When tetragonal Ba$_2$GeSb$_4$S$_{10}$ (space group P4$_2$/mbc, no. 135) is calculated with r2SCAN+rVV10, the volume is 25.9 Å^3/atom. Measurements on it find a volume of 25.66 Å³/atom (293 K, diffraction).
We ran r2SCAN meta-GGA on rhombohedral ZnGe(BO$_3$)$_2$ (space group R$\bar{3}$, no. 148) and found that its density is 4.86 g cm⁻³, its energy relative to the most stable decomposition products is 29 meV/atom and its cohesive energy per atom is 5.64 eV per atom.
We ran GGA-PBEsol on hexagonal Tm$_5$Pb$_3$Ge (space group P6$_3$/mcm, no. 193) and found that its ΔH$_f$ is -0.66 eV per atom.
We ran HSE06+D3 on CrH2 (space group R-3m) (remark: the magnetic order is undecided) and found that its highest magnetic moment on any atom is 3.09 Bohr magnetons and its magnetization is 2.02 T.
We ran r2SCAN meta-GGA on LaMg11Zn (space group C2/m) and found that its ΔH$_f$ is -0.09 eV per atom.
When tetragonal Ga$_2$Te$_5$ (digallium pentatelluride) (space group I4/m, no. 87) (temperature: 300) is calculated with r2SCAN+rVV10, the largest principal value of the r2SCAN BTE lattice thermal conductivity tensor at 300 K is 4.24 W m⁻¹ K⁻¹, the direction-averaged phonon thermal conductivity of the isotopically pure crystal at 300 K from the Boltzmann transport equation with r2SCAN is 3.17 W m⁻¹ K⁻¹, the fractional four-phonon contribution to the inverse lifetime of heat-carrying phonons at 300 K from Boltzmann transport theory at the r2SCAN level is 7.4 %, the Λ at κ$_{cum}$/κ$_L$ = 0.5 (r2SCAN phonon BTE, 300 K) is 55.4 nm, the r2SCAN phonon thermal conductivity in the a direction at 300 K from Boltzmann transport theory is 2.55 W m⁻¹ K⁻¹ and the component of the lattice thermal conductivity tensor along b at 300 K (DFT-r2SCAN, BTE) is 2.55 W m⁻¹ K⁻¹.
When MgZr2N3 (space group I41/amd) is calculated with r2SCAN meta-GGA, the ΔH$_f$ is -1.74 eV per atom.
When the (100) surface of Ba4AgHgGeAs (space group P4/mmm) is calculated with r2SCAN+rVV10, the surface energy is 0.64 J/m2.
When rhombohedral MgZr$_2$Te$_3$ (space group R$\bar{3}$m, no. 166) is calculated with r2SCAN meta-GGA, the density is 6.54 g cm⁻³, the energy relative to the most stable decomposition products is 224 meV/atom, the cohesive energy per atom is 4.14 eV per atom and the Fermi-level density of states is 0.13 per eV per atom.
We ran r2SCAN+U on monoclinic Al$_2$V$_4$O$_{13}$ (space group C2/m, no. 12) and found that its volume is 11.1 Å^3/atom.
When triclinic Sr$_2$CaHgHf$_2$ZrTiO$_{12}$ (space group P1, no. 1) is calculated with r2SCAN meta-GGA, the bulk modulus K is 156 GPa.
When triclinic CsLaIn$_4$I$_8$ (space group P1, no. 1) is calculated with r2SCAN+rVV10, the volume is 40.4 Å^3/atom.